Calculated properties

| crystal | space group | case | theory | theoretical smallest direct gap [eV] | observed |
|---|---|---|---|---|---|
| ordered SrZr0.5Ti0.5O3 | I4/m, no. 87 | - | PBEsol | 2.680 | - |
| BaSrTi2O6 | Amm2 | +2.4% biaxial strain in the (001) plane, other dimensions held | PBEsol | 2.360 | BaSrTi2O6 (alloy, Pm-3m): smallest direct gap = 3.96 eV (film, optical transmittance) |